Task: estimate the DFT-LDA result for NiRhPdGa in F-43m (biaxially strained by -1% in the (001) plane).
Answer: net magnetization 0.16 μB/atom

Task: estimate the DFT (PBEsol) result for InAl3P3As in P3m1.
Answer: formation enthalpy -0.42 eV/atom

Q: What does HLE17 give for C6H15Cl3CuN2O in Pna2_1 (pressure: 1.5 GPa)?
A: The net magnetization is 0.04 μB/atom.

Task: estimate the PET-OMat-S (machine-learned potential) result for MgNi5Al2 in I4/mmm (remark: without LO-TO splitting).
Answer: highest phonon wavenumber at q = 0 (without LO–TO splitting) 391 cm-1

Q: What does MS1 give for C14H8O2 in P2_1/c (pressure: 0.5 GPa)?
A: The electron effective mass m* is 3.00 m₀.

Task: estimate the rev-vdW-DF2 result for SnGeBi4Te8 in Cm (uniaxial strain ∥ [010]: +3%).
Answer: strain energy 4.015 meV atom⁻¹ and uniaxial stress (tension positive) 1.294 GPa

Q: What does PET-OMat-S (machine-learned potential) give for Ca2SSe in I-42d?
A: The K_0 is 36 GPa.

Task: estimate the optB86b-vdW result for NaLi2LaBi2 in P-3m1.
Answer: formation enthalpy -0.73 eV/atom

Q: What does OFR2 give for CdSiP2 in I-42d?
A: The hole effective mass (harmonic mean over directions) is 0.286 m₀.
In experiments on it, the hole mass is 0.7 m_e (chalcopyrite).

Task: estimate the r2SCAN meta-GGA result for stannite copper zinc silicon sulfide in I-42m (biaxially strained by -1.6% in the (110) plane).
Answer: optical transition energy (median) 6.091 eV, strain energy 4.836 meV atom⁻¹ and average in-plane stress (tensile positive) -2.631 GPa

Q: What does DFT (PBEsol) give for AlBAs2 in R3m?
A: The θ_D from the mean sound velocity is 454.5 K.

Q: What does PET-OMat-S (machine-learned potential) give for InGa5P6 in Pmm2 (strained +0.75% in shear between [100] and [010])?
A: The strain energy is 0.134 meV atom⁻¹ and the shear stress is 0.245 GPa.

Q: What does HSE06 hybrid DFT give for Ba2Zn2Se3S in P1?
A: The E − E(Pm ordering) is 1.275 meV atom⁻¹.

Task: estimate the HSE03 result for Li5HCl4 in I4/mmm (uniaxial strain ∥ [110]: +2%).
Answer: theoretical band-gap energy 5.56 eV

Task: estimate the HSE06 hybrid DFT result for Zr2VCo2Cu in P21/m.
Answer: average DOS within approximately ±0.4 eV of the Fermi level 0.659 states/eV per atom

Q: What does DFT-LDA give for LiNbO3-type TiMnO3 (biaxially strained by -0.8% in the (0001) plane)?
A: The maximum site-projected spin moment is 4.533 μB.
Experimentally, unstrained TiMnO3 (R3c) has an ordered moment of 3.9 μB (for Mn, 2 K, neutron diffraction).

Q: What does r2SCAN meta-GGA give for Fr2NaLiSe2 in P-4m2 (uniaxial strain ∥ [100]: +1.5%)?
A: The theoretical min. direct gap is 2.433 eV.

Q: What does optB88-vdW give for Bi2InS4Cl in C2/m?
A: The electron effective mass m* is 0.29 m₀.

Task: estimate the optB88-vdW result for CrCo3S4 in P-43m (biaxially strained by +2% in the (001) plane) (remark: doubtful: the average over energy may be far from the value at the Fermi level itself, and can even change the other way).
Answer: average DOS within approximately ±0.2 eV of the Fermi level 0.964 states/eV per atom

Task: estimate the HSE06+BSE result for Ca2CdO3 in C2/m.
Answer: refractive index at λ = 589 nm from the Bethe–Salpeter equation 2.090

Task: estimate the vdW-DF2 result for NaAlSiS4 in I-4.
Answer: electron effective mass m* 0.39 m₀

Task: estimate the PET-OMat-S (machine-learned potential) result for Mn2Rh3Ge in P63/mmc (remark: not the ground state).
Answer: mean atomic volume 15.2 Å³/atom

Q: What does GAM give for FeGa in Pm-3m?
A: The net magnetization is 1.12 μB/atom.

Q: What does rMS-RPBEl give for WHfO4 in P4/nbm (remark: doubtful: a missing or small moment may come from starting with too little spin, or none)?
A: The average DOS within approximately ±0.4 eV of the Fermi level is 0.605 states/eV per atom.